Computed values

## O<sub>2</sub>Si in P2<sub>1</sub>/c, -1.5% biaxial strain in the (100) plane
GGA-PBEsol results
volume: 15.9 Å³ per atom
experimental value: unstrained O2Si (P3221): volume 12.56 Å³/atom (diffraction)

## AgMnS<sub>2</sub> in R3m, on the lattice of AgMnSe2
HSE06 hybrid DFT results
largest spin moment on one atom: 4.211 μB